DFT results

rhombohedral KAsF6 (R-3m) was studied in r²SCAN+rVV10, where its cell volume per atom equals 13 Å³ per atom. Measurements on KAsF6 (R-3m) find a volume of 14.11 Å³/atom (diffraction).
Within r²SCAN+rVV10, SrInGe (Pnma) is found to have a formation energy per atom of -0.6 eV/atom.